Calculated properties

TaOCl2Br [C2/m] by PET-OMAD-S+D3(BJ) (machine-learned potential) (remark: without LO-TO splitting) -> top optical phonon 517 cm-1
rhombohedral Ca2BiBr [#166], uniaxial strain ε = +2% along [0001] by SOGGA11 (remark: without LO-TO splitting) -> top optical phonon 189 cm-1
monoclinic CaO2 (calcium peroxide) [#15], uniaxial strain ε = +1% along [010] by r²SCAN (remark: without LO-TO splitting) -> top optical phonon 892 cm-1
monoclinic PdGeS4 [#10] by rVV10 (remark: without LO-TO splitting) -> top optical phonon 334 cm-1
chalcopyrite CdGeP2 [I-42d], -1% biaxial strain in the (001) plane by PBEsol (remark: without LO-TO splitting) -> top optical phonon 381 cm-1
cubic ZrRhBi [#216], (001) in-plane biaxial strain of +2% by r²SCAN (remark: without LO-TO splitting) -> top optical phonon 188 cm-1
monoclinic As2Te2Se [#11] by PBEsol (remark: without LO-TO splitting) -> top optical phonon 220 cm-1
rhombohedral Cd2Mg5S7 [#160] by MACE-MPA-0+D3(BJ) (machine-learned potential) (remark: without LO-TO splitting) -> top optical phonon 394 cm-1
monoclinic ZrS3 (zirconium trisulfide) [#11], uniaxial strain ε = -1% along [100] by r²SCAN+D3(BJ) (remark: without LO-TO splitting) -> top optical phonon 539 cm-1; vs experimental value: unstrained ZrS3 (P21/m): highest zone-centre phonon = 527 cm⁻¹ (298 K, Ag mode, Raman)
rhombohedral CuSc2O [#160], (0001) in-plane biaxial strain of +3% by SevenNet-0 (machine-learned potential) (remark: without LO-TO splitting) -> top optical phonon 332 cm-1
tetragonal Ta8AlGaGe2 [#89] by PBEsol (remark: without LO-TO splitting) -> top optical phonon 423 cm-1
orthorhombic V5Al [#65], external pressure of 20 GPa by HISS (remark: without LO-TO splitting) -> top optical phonon 452 cm-1
beta-vanadium(V) oxide, uniaxial strain ε = +1.2% along [100] by PET-MAD-S 1.6+D3(BJ) (machine-learned potential) (remark: without LO-TO splitting) -> top optical phonon 1058 cm-1; vs experimental value: unstrained V2O5 (P21/m): highest zone-centre phonon = 1017 cm⁻¹ (powder, Raman spectroscopy)
cubic Co2Si (dicobalt silicide) [#225], (001) in-plane biaxial strain of +1% by PBEsol (remark: without LO-TO splitting) -> top optical phonon 428 cm-1
hexagonal Ta2GeC [#194] by r²SCAN (remark: without LO-TO splitting) -> top optical phonon 632 cm-1
orthorhombic CuBiTiS4 [#74], lattice parameters set to CuBiHfS4 values by PET-OMat-S (machine-learned potential) (remark: without LO-TO splitting) -> top optical phonon 300 cm-1
tetragonal Pt2AgIn [#123] by LDA (remark: without LO-TO splitting) -> top optical phonon 201 cm-1
rhombohedral GeSiC3 [#166] by rVV10 (remark: without LO-TO splitting) -> top optical phonon 1147 cm-1
orthorhombic Al2B3N5 [#44], (001) in-plane biaxial strain of +1% by PBEsol (remark: without LO-TO splitting) -> top optical phonon 1032 cm-1
tetragonal ScPtZn [#107] by PBEsol (remark: without LO-TO splitting) -> top optical phonon 277 cm-1
trigonal CsYSe2 [#164] by PET-OMAD-S+D3(BJ) (machine-learned potential) (remark: without LO-TO splitting) -> top optical phonon 214 cm-1
tetragonal Fr2MoOI5 [#107] by HSE06 (remark: not the ground state; without LO-TO splitting) -> top optical phonon 1027 cm-1
BaMgAsBr [P4/nmm], +2% biaxial strain in the (110) plane, other dimensions held by HSE06 (remark: without LO-TO splitting) -> top optical phonon 261 cm-1
orthorhombic Zn3CdSe4 [#38] by HISS+SOC (remark: without LO-TO splitting) -> top optical phonon 228 cm-1
tetragonal platinum(II) sulfide, uniaxial strain ε = -0.5% along [100] by PBEsol (remark: without LO-TO splitting) -> top optical phonon 478 cm-1
monoclinic SnSe2O6 [#14], (100) in-plane biaxial strain of +1.2% by r²SCAN (remark: without LO-TO splitting) -> top optical phonon 884 cm-1
tetragonal BaClBr [#129] by r²SCAN (remark: without LO-TO splitting) -> top optical phonon 162 cm-1
hexagonal LiBeAs [#186] by PET-MAD-S 1.6 (machine-learned potential) (remark: without LO-TO splitting) -> top optical phonon 517 cm-1
WO3 [Pbcn], at 3 GPa by r²SCAN (remark: without LO-TO splitting) -> top optical phonon 1082 cm-1
hexagonal Sc4N2SbTe [#187] by SevenNet-0 (machine-learned potential) (remark: without LO-TO splitting) -> top optical phonon 415 cm-1
CdInSbS [R3m] by r²SCAN (remark: without LO-TO splitting) -> top optical phonon 268 cm-1
monoclinic VSnSSe3 [#8] by rVV10 (remark: doubtful: it relaxed to a cell whose proportions differ from the given one's by over 8%; without LO-TO splitting) -> top optical phonon 276 cm-1